Computed values

Zr4Ta2Si3C2 [C2, monoclinic] was studied in DFT-LDA (remark: doubtful: it includes the strain energy of another functional's geometry), where its mixing energy relative to Zr4Ta2C5 and Zr4Ta2Si5 in the C2/m structure equals 198.2 meV atom⁻¹.
The (110) surface plane of Ni-Cu-Al compound Ni2CuAl3 [P4/mmm, tetragonal] (slab thickness = 4.1 Å) was studied in HSE03, where its calculated Eg equals 0.00 eV.
Within r²SCAN, Se substituting for S (next to 3 Cd) in PbCd3S4 [Cm] (1 in 16) is found to have a cell length a of 14.90 Å, a lattice parameter b of 4.283 Å, a cell parameter along the c axis of 6.907 Å, an average bond length at the dopant site (3 nearest neighbors) of 2.607 Å and a per-atom volume change ΔV/V0 of 0.716 %.
Within GGA-PBEsol, the (110) surface of Mo2C [Pnnm] (10.4 Å film) is found to have a DOS near EF (about ±0.2 eV) of 0.651 states/eV per atom.
Within HSE, K at the Ce position in Ce-Ni-Al compound CeNi2Al3 [P6/mmm, hexagonal] (1/6 substitution) is found to have a DOS near EF (about ±0.4 eV) of 0.597 states/eV per atom.
Within GGA-PBEsol, Cs2AuCuTeSe [P1, triclinic] (remark: doubtful: it relaxed to a cell whose proportions differ from the given one's by over 8%) is found to have a B0 of 14 GPa.
Rh substituting for Pb in pyrite-type PbO2 [Pa-3] (1 in 8) was studied in GGA-PBEsol, where its substitutional energy equals 0.77 eV.
Within MACE-MPA-0 (machine-learned potential), lanthanum iridium rhodium arsenide (LaIrRhAs2) [P4/nmm, tetragonal] (remark: without LO-TO splitting) is found to have a highest-frequency Γ mode without LO–TO splitting of 193 1/cm.
Within HSE, the (010) surface plane of Y-Fe-Ag compound Y3FeAg [P21/m, monoclinic] (slab thickness = 3.8 Å) is found to have a calculated Eg of 0.00 eV.
Within vdW-DF-cx, Cd substituting for Ga (site 2 of 3) in Ga3Al3AsSb5 [P3m1] (1 in 12) (remark: doubtful) is found to have a total magnetic moment per cell of 0.000 μB and a maximum atom-resolved spin moment of 0.000 μB.
In the lab, Zr (Im-3m) shows a volume of 23.72 Å³/atom (diffraction). face-centered cubic zirconium was studied in EAM (force field), where its average volume per atom equals 23.4 Å³ per atom.
Within GGA-PBEsol, Co at the Cu position in Au-Cu-Zn compound AuCu2Zn [Pmmm, orthorhombic] (1/16 substitution) is found to have a DOS near EF (about ±0.4 eV) of 0.362 states/eV per atom, a degree of spin polarisation around EF of -15.50 %, a total magnetic moment per cell of 0.855 μB and a maximum atom-resolved spin moment of 0.966 μB.